Task: estimate the MACE-MPA-0 (machine-learned potential) result for TiWNi4 (C2/m) (-1% biaxial strain in the (010) plane).
Answer: energy relative to the unstrained structure 1.962 meV/atom and mean in-plane stress (negative in compression) -2.506 GPa

Task: estimate the DFT-PBEsol result for ordered Mg0.5Zn0.5O (R-3m) (+0.75% biaxial strain in the (0001) plane).
Answer: reciprocal of the direction-averaged inverse hole effective mass 1.181 m0

Q: What does SevenNet-0 (machine-learned potential) give for TlAuSnF6 (P3m1)?
A: The ΔH_f is -1.79 eV atom⁻¹.

Q: What does SevenNet-0 (machine-learned potential) give for Pb2HfZrO6 (P4mm)?
A: The volume per atom is 14.9 Å^3/atom.

Q: What does DFT-r2SCAN give for 3C-SiC (F-43m) (remark: doubtful: it includes the strain energy of another functional's geometry)?
A: The E − E(R3m) is 0.06 meV/atom.

Task: estimate the rSCAN result for ordered Ge0.125Sn0.875 (P-43m).
Answer: theoretical VBM–CBM gap 0.00 eV

Task: estimate the rev-vdW-DF2 result for Ge2Bi2Te5 (R3m).
Answer: length of lattice vector a 4.287 Å, c 54.01 Å, crystallographic density D_x 6.961 g/cm³ and average nearest-neighbor distance ⟨d_NN⟩ 2.990 Å
When Ge2Bi2Te5 (trigonal, P-3m1) is measured, the density is 7.244 g/cm³ (calculated from lattice parameters).

Task: estimate the HSE06@PBE result for Zn2LaSbO6 (R-3).
Answer: theoretical VBM–CBM gap 4.57 eV

Task: estimate the DFT-PBE result for TaW (Cmmm) (-2.25% uniaxial strain along [001]).
Answer: volume per atom 16.9 Å^3/atom

Q: What does DFT-PBEsol give for SnCd2ZnO4 (P3m1)?
A: The near-Fermi-level density of states (DOS, window half-width ≈ 0.2 eV) is 0.095 states/eV per atom.

Q: What does DFT-PBEsol give for HfAlC2 (P4/mmm)?
A: The ΔH_f is -0.09 eV atom⁻¹.

Task: estimate the MS2 result for B2 W0.5Mo0.5 (Pm-3m).
Answer: near-Fermi-level density of states (DOS, window half-width ≈ 0.2 eV) 0.488 states/eV per atom and Fermi-surface average of v_F 6.450 10⁵ m/s

Task: estimate the DFT-PBEsol result for BaTiN2 (P-6m2) (remark: doubtful: it relaxed to a cell whose proportions differ from the given one's by over 8%).
Answer: volume per atom 18.0 Å^3/atom

Task: estimate the GLLB-SC result for ordered In0.25Al0.75N (Pm) (on the lattice of GaAl3N4).
Answer: theoretical minimum direct band gap 3.978 eV

Task: estimate the vdW-DF2 result for Ti2GeO6 (C2).
Answer: ΔH_f -2.71 eV atom⁻¹

Q: What does PET-OMat-S+D3(BJ) (machine-learned potential) give for Cd2HgSeTe2 (P3m1) (remark: without LO-TO splitting)?
A: The highest-frequency Γ mode without LO–TO splitting is 166 1/cm.

Task: estimate the DFT-PBEsol result for a sheet of NiPS3 (+4.5% biaxial strain in its plane) (remark: doubtful).
Answer: theoretical VBM–CBM gap 0.00 eV

Task: estimate the DFT-PBEsol result for Sr2RuSnO6 (P4/mcc).
Answer: near-Fermi-level density of states (DOS, window half-width ≈ 0.4 eV) 0.336 states/eV per atom, spin polarisation near the Fermi level -51.73 %, largest local spin magnetic moment μ_spin 1.064 μ_B and total energy with respect to the I4/m-ordered phase -8.947 meV/atom

Q: What does DFT-PBE give for Ni4GaGe3 (Pmc21)?
A: The net spin moment is 0.00 μB/atom.

Task: estimate the DFT-PBEsol result for ScGaAl2N4 (Cm) (remark: without LO-TO splitting).
Answer: highest-frequency Γ mode without LO–TO splitting 706 1/cm

Task: estimate the DFT-PBE result for ordered Hg0.5Mg0.5S0.75Se0.25 (P3m1).
Answer: reciprocal of the direction-averaged inverse hole effective mass 0.239 m0, G_H 16.55 GPa, polycrystalline Young's modulus (Hill) 44.73 GPa, elastic stiffness constant C11 74.68 GPa and elastic stiffness constant C12 42.89 GPa

Task: estimate the DFT-PBE result for ordered GaP0.5As0.5 (R3m).
Answer: bulk modulus K 68 GPa

Task: estimate the HSE06@PBE result for LaLuAl2O6 (P4/mmm) (at 7.5 GPa).
Answer: theoretical VBM–CBM gap 4.98 eV

Q: What does GLLB-SC give for TiSi2O6 (C222) (at 3 GPa)?
A: The theoretical minimum direct band gap is 7.007 eV.

Q: What does DFT-PBE give for LaNiLi (P-62m) (-2.4% uniaxial strain along [0001])?
A: The average strain perpendicular to the loading direction is 0.985 %.

Q: What does DFT-r2SCAN give for In6NP3Sb2 (P3m1) (-1.6% uniaxial strain along [1-100])?
A: The length of lattice vector a is 4.169 Å, the c is 21.02 Å, the crystallographic density D_x is 5.393 g/cm³, the average nearest-neighbor distance ⟨d_NN⟩ is 2.510 Å, the distance from phosphorus to the closest atom in its first coordination shell is 2.517 Å and the longest P–neighbour distance in the first coordination sphere is 2.598 Å.

Task: estimate the DFT-PBEsol result for LaRh2Ge2 (I4/mmm).
Answer: near-Fermi-level density of states (DOS, window half-width ≈ 0.2 eV) 0.529 states/eV per atom, directionally averaged bare plasma frequency 3.978 eV, ab-plane unscreened plasma frequency 3.196 eV, ħω_p,c 5.201 eV, direction-averaged ρλ 15.51 10⁻¹⁶ Ω m² and resistivity–mean free path product in the basal plane 21.15 10⁻¹⁶ Ω m²

Task: estimate the PBEsol+D3 result for RbLiSO4 (P63).
Answer: ΔH_f -2.02 eV atom⁻¹

Q: What does DFT (LDA) give for fluorite HfO2?
A: The length of lattice vector a is 4.989 Å, the crystallographic density D_x is 11.26 g/cm³ and the average nearest-neighbor distance ⟨d_NN⟩ is 2.160 Å.
Experiment gives it a = 5.125 Å (cubic) and a density of 10.3 g/cm³ (fluorite, high-temperature phase).

Task: estimate the r²SCAN+D3(BJ) result for PbFCl-type CaHBr (+2% biaxial strain in the (001) plane).
Answer: volume per atom 19.2 Å^3/atom
In experiments on unstrained CaHBr (P4/nmm), the volume is 19.62 Å³/atom (diffraction).

Task: estimate the DFT-PBE result for Ba2CaHf3O9 (Amm2) (-2.4% uniaxial strain along [100]).
Answer: length of lattice vector a 4.063 Å, unit-cell parameter b 5.927 Å, c 17.87 Å, crystallographic density D_x 7.674 g/cm³, average nearest-neighbor distance ⟨d_NN⟩ 2.183 Å and distance from barium to the closest atom in its first coordination shell 2.847 Å

Task: estimate the SevenNet-l3i5 (machine-learned potential) result for Cs2Sn2Cl3Br3 (P4mm) (+1.6% uniaxial strain along [100]).
Answer: volume per atom 38.7 Å^3/atom